BEEF-vdW predicts that AlBeRh2 (P4/mmm) (compare: mixture) has a formation energy in BEEF-vdW of -0.864 eV per atom, a spread of the formation energy over BEEF-vdW's ensemble of 0.073 eV per atom, a spread of the energy above the mixture of its competing phases of 5 meV per atom and a share of the ensemble in which it lies below the mixture of its competing phases of 98 %.

hybrid DFT (HSE06) predicts that orthorhombic perovskite HgKF3 has a theoretical band gap of 2.85 eV.

r2SCAN+rVV10 predicts that In2KRbSe4 (P4/mcc) has a magnetic moment of 0.00 μB/atom.

DFT-PBE gives ZnMn2FeF8 (Immm) a magnetic moment of 0.50 μB/atom.

hybrid DFT (HSE06) gives Li2SO4 (Cmcm) a theoretical least direct gap of 8.63 eV.

DFT (r2SCAN) predicts that Al10Ir7Co2 (R-3m) has a density of 11.27 g/cm³, an energy above competing phases of 57 meV/atom, a cohesive energy of 5.88 eV/atom and a states at Fermi level of 0.28 per eV per atom.

DFT (r2SCAN) gives ZrReP (Pnma) a theoretical band gap of 0.00 eV.

DFT-PBE gives Rb2PbBi2 (Ibam) a magnetic moment of 0.00 μB/atom.

r2SCAN+U predicts that CoMnO2 (Pmn21) has a magnetic moment of 0.00 μB/atom.

Experiment gives SrAl2O4 (P21) a formation enthalpy of -2338.9 kJ/mol, or -3.463 eV/atom (α, 298 K). PBE0 predicts that SrAl2O4 (P21) has a formation energy of -3.19 eV/atom.

DFT (r2SCAN) predicts that Fe2YH6 (P4/nmm) has a volume of 7.9 Å³/atom.

r2SCAN+U gives K2NaCrF6 (P4/mmm) a density of 3.15 g/cm³ and an energy above competing phases of 78 meV/atom.

DD-r2SCANH predicts that Mg2SiO4 (Fddd) has an excess of the least direct gap over the band gap by DD-r2SCANH of 0.19 eV.

r2SCAN+U fit to orders, mean field gives V2TiO4 (Fd-3m) (transition: Néel) a mean-field Néel temperature by the fit to orders of 398 K.

DFT (r2SCAN) gives CaLiF3 (Pnma) a volume of 10.8 Å³/atom.

r2SCAN+U predicts that FeVO(PO4) (C2/c) has a volume of 11.2 Å³/atom.

DFT-PBEsol predicts that AgNa6O2Cl (P4/mmm) has a volume of 18.7 Å³/atom.

DFT (r2SCAN) gives CoRb4H6 (Im-3m) a magnetic moment of 0.00 μB/atom.

DFT (r2SCAN) gives NaCl2 (C2/m) a density of 2.07 g/cm³ and a cohesive energy of 2.61 eV/atom.

DFT (r2SCAN) predicts that Mn3Sb2Te (Cmcm) has a density of 6.51 g/cm³, an energy above competing phases of 70 meV/atom, a cohesive energy of 3.12 eV/atom and a states at Fermi level of 0.44 per eV per atom.

r2SCAN+rVV10 gives AlEu2S3Br (P2_1) a volume of 25.1 Å³/atom.

When MgO2 (Pa-3) is measured, the optical gap is 4.41 eV (nanostructure, UV-Vis absorption). r2SCAN+rVV10 gives MgO2 (Pnnm) a theoretical band gap of 4.05 eV.

DFT-PBE gives LaCo4Si2B2 (P-4) a magnetic moment of 0.00 μB/atom.

r2SCAN+rVV10 predicts that monoclinic ferroelectric Sn2P2S6 has a shear modulus of 14 GPa and a Young's modulus of 35 GPa.